Li2CaSiO4 in No. 121 by r2SCAN => lattice thermal conductivity in its best direction at 300 K by the Boltzmann equation in r2SCAN 8.98 W/(m K)
CaLa2Bi2 in P4/mbm by r2SCAN => width of the hyperbolic range of photon energy 0.00 eV, chroma C* 1, lightness L* 69, redness a* 0.00, yellowness b* -1, share of sunlight that a flat surface absorbs 59 %
t-ZrO2 by r2SCAN+rVV10 => volume 11.2 Å³ per atom [expt.: volume = 11.13 Å³/atom (diffraction)]
α-ZnP2 in No. 96 by perturbation theory (r2SCAN) => electronic permittivity, as AMSET was given it 9.0
BaSI in No. 71 by r2SCAN+rVV10 => bulk modulus 21 GPa
Cu2HgSnS4 in I-42m by r2SCAN, harmonic => top of the phonon spectrum by r2SCAN 351 cm⁻¹, lowest phonon among the waves that double the cell (negative if imaginary) by r2SCAN 32 cm⁻¹, ratio of the lowest phonon gap's upper edge to its lower (1 if there is no gap) by r2SCAN 1.54, root-mean-square displacement of Sn along one axis at 0 K by r2SCAN 0.0386 Å, mean frequency of Sn's vibrations by r2SCAN 139 cm⁻¹, mean force constant of Sn by r2SCAN 199 N/m
Sc6N5 in No. 12 by phonons alone in PBEsol, at 300 K => mean free path of electrons at 300 K 15.2 nm
stannite Cu2ZnSiTe4 by Boltzmann equation in r2SCAN => share of the lattice thermal conductivity that is tunnelling between modes at 300 K by the Boltzmann equation in r2SCAN 1.08 %, ratio of the best direction's lattice thermal conductivity to the worst's at 300 K by the Boltzmann equation in r2SCAN 1.25, lattice thermal conductivity in its worst direction at 300 K by the Boltzmann equation in r2SCAN 7.13 W/(m K), mean width of the phonons, as a share of their frequency, at 300 K by the Boltzmann equation in r2SCAN 1.03 %, mean lattice thermal conductivity in r2SCAN at 300 K 8.34 W/(m K)
Sc4ZrN4 in I4/m by r2SCAN => product of λ and the phonons' mean square energy in r2SCAN, with any correction for spin-orbit coupling 588 meV², logarithmic mean energy of the phonons that couple in r2SCAN, with any correction for spin-orbit coupling 39.1 meV
CdBeSe2 in Pna21 by full matrix elements in PBEsol, on HSE06's bands => electron mobility from full matrix elements 410 cm²/(V s)
Cu3O2 in R-3m by r2SCAN => density 5.89 g/cm³, energy above competing phases 129 meV/atom, cohesive energy 3.96 eV/atom, states at Fermi level 0.19 per eV per atom
CeCdV2O8 in No. 119 by r2SCAN+U => share of the heat-carrying phonons' scattering that is by four-phonon collisions at 300 K by the Boltzmann equation in r2SCAN+U 17.0 %